orthorhombic HfSi6 (space group Pmma) by DFT-r2SCAN => cell volume per atom 17.6 Å^3/atom
beta-KSiH3 (space group Pnma) by r²SCANh => cell volume per atom 15.8 Å^3/atom; vs observed: volume 16.26 Å³/atom (diffraction)
LaYMo2N6 (space group C2/c) by DFT-r2SCAN => cell volume per atom 16.2 Å^3/atom
monoclinic Sm4Lu2O9 (space group C2/m) by r²SCANh => cell volume per atom 14.3 Å^3/atom
monoclinic AgSbTe3 (space group C2) by r²SCAN+rVV10 => cell volume per atom 30.3 Å^3/atom
orthorhombic La3Co4Ni11 (space group Cmmm) by DFT-r2SCAN => cell volume per atom 14.3 Å^3/atom
tetragonal Mg2AsBr (space group I-42d) by DFT-r2SCAN => cell volume per atom 28.4 Å^3/atom
triclinic Sr2Zn2TiN4 (space group P-1) by DFT-r2SCAN => cell volume per atom 14.8 Å^3/atom